Q: What does LAK give for BaB₆ (barium hexaboride) (Pm-3m, #221)?
A: The average volume per atom is 11.3 Å³/atom.
Experiment gives it a volume of 11.11 Å³/atom (diffraction).

Task: estimate the PBE result for SnSiO₄ (P-42₁m, #113) (keeping the SnGeO₄ lattice).
Answer: lowest optical phonon frequency at Γ (imaginary shown as negative) -155.0 1/cm

Q: What does Stillinger-Weber (force field) give for Hg2SSe (P3m1) (+2.4% biaxial strain in the (0001) plane)?
A: The strain-induced change in total energy is 9.285 meV/atom and the mean in-plane normal stress in the tension-positive convention is 2.273 GPa.

Q: What does r2SCAN give for Sr₂RuSnO₆ (C2/m, #12)?
A: The mean density of states in a window of roughly ±0.2 eV centred on E_F is 0.430 states/eV per atom, the spin polarization near the Fermi level is -100 % and the highest spin magnetic moment among all atomic sites is 1.476 μB.

Q: What does PBE+D3(BJ) give for TiSSe (P3m1, #156)?
A: The mean density of states in a window of roughly ±0.2 eV centred on E_F is 0.255 states/eV per atom, the average Fermi velocity is 3.666 10⁵ m/s, the G_VRH is 31.06 GPa, the Young's modulus E in the Hill approximation is 74.88 GPa, the elastic modulus C11 is 125.5 GPa and the elastic modulus C12 is 26.62 GPa.

Task: estimate the optB88-vdW result for HfTe₂ (hafnium ditelluride) (P-3m1, #164) ([1-100] axis strained uniaxially by -3%).
Answer: average volume per atom 31.2 Å³/atom

Task: estimate the LDA result for In2GaAs3 (P3m1).
Answer: G_VRH 31.58 GPa, Young's modulus E in the Hill approximation 81.09 GPa, elastic modulus C11 108.8 GPa, elastic modulus C12 40.71 GPa, elastic modulus C13 35.44 GPa and elastic modulus C33 122.2 GPa

Task: estimate the LDA result for ScZnAlO4 (R3m) (+1.5% biaxial strain in the (0001) plane) (remark: doubtful).
Answer: hole conductivity effective mass (directional harmonic mean) 1.624 m0

Q: What does PET-OMat-S (machine-learned potential) give for AuGaSSe (Pmm2, #25) (remark: doubtful: it includes the strain energy of another functional's geometry)?
A: The ΔH_f is -0.05 eV per atom.

Q: What does PBE give for MoNbN₂ (I4₁/amd, #141)?
A: The mean density of states in a window of roughly ±0.2 eV centred on E_F is 0.594 states/eV per atom.

Task: estimate the PBE result for Mg₂CdWTe₆ (Imm2, #44) (remark: doubtful).
Answer: mean density of states in a window of roughly ±0.2 eV centred on E_F 0.198 states/eV per atom

Q: What does PET-MAD-S 1.6 (machine-learned potential) give for Ta2I (C2/m)?
A: The ΔH_f is 0.46 eV per atom.

Q: What does PBE give for Ba₂ZrRuO₆ (C2/m, #12)?
A: The magnetic moment per atom is 0.20 μB per atom.

Q: What does PBEsol give for Sr2PbSnO6 (I4/m) (remark: doubtful)?
A: The hole conductivity effective mass (directional harmonic mean) is 2.573 m0.

Task: estimate the PBEsol result for Pb8S3Se5 (Pm) (-1.6% biaxial strain in the (001) plane).
Answer: calculated band gap 0.23 eV

Task: estimate the LDA result for AgTe2Se (I4/mmm) (-4.5% uniaxial strain along [001]).
Answer: average volume per atom 23.8 Å³/atom

Q: What does PET-MAD-S 1.6 (machine-learned potential) give for TcN (technetium mononitride) (Pm-3m, #221)?
A: The ΔH_f is -0.13 eV per atom.

Q: What does PBE give for TaWMo (P3m1, #156)?
A: The mean density of states in a window of roughly ±0.2 eV centred on E_F is 0.781 states/eV per atom and the average Fermi velocity is 5.506 10⁵ m/s.

Q: What does PBE give for Ni3O4 (Fd-3m) (remark: doubtful)?
A: The mean density of states in a window of roughly ±0.4 eV centred on E_F is 0.694 states/eV per atom.

Q: What does rev-vdW-DF2 give for h-boron nitride (P6₃/mmc, #194) (-1% (0001) biaxial strain)?
A: The lattice parameter along the a axis is 2.485 Å, the unit cell dimension c is 6.537 Å, the crystal density is 2.358 g/cm³, the ⟨d_NN⟩ is 1.435 Å, the shortest N–neighbor distance in the first coordination shell is 1.435 Å and the maximum distance from N to its first-shell neighbors is 1.435 Å.
Experiment gives unstrained BN (h-BN, P63/mmc) a density of 2.27 g/cm³. Experiment gives unstrained BN (hexagonal (layered), P63/mmc) a = 2.504, c = 6.661 Å.

Q: What does rev-vdW-DF2 give for NbMoS₃Se (P3m1, #156) (remark: doubtful: it includes the strain energy of another functional's geometry)?
A: The ΔH_f is -1.00 eV per atom.

Task: estimate the r2SCAN result for AgCoSn (I4/mmm, #139).
Answer: magnetic moment per atom 0.42 μB per atom

Q: What does r²SCAN+rVV10 give for CdI2-type titanium ditelluride (-0.8% (0001) biaxial strain)?
A: The mean density of states in a window of roughly ±0.2 eV centred on E_F is 0.428 states/eV per atom, the average Fermi velocity is 4.059 10⁵ m/s, the strain-induced change in total energy is 1.021 meV/atom and the mean in-plane normal stress in the tension-positive convention is -0.726 GPa.

Q: What does MACE-MPA-0 (machine-learned potential) give for β-strontium cyanamide (remark: without LO-TO splitting)?
A: The highest phonon wavenumber at q = 0 (without LO–TO splitting) is 1985 1/cm.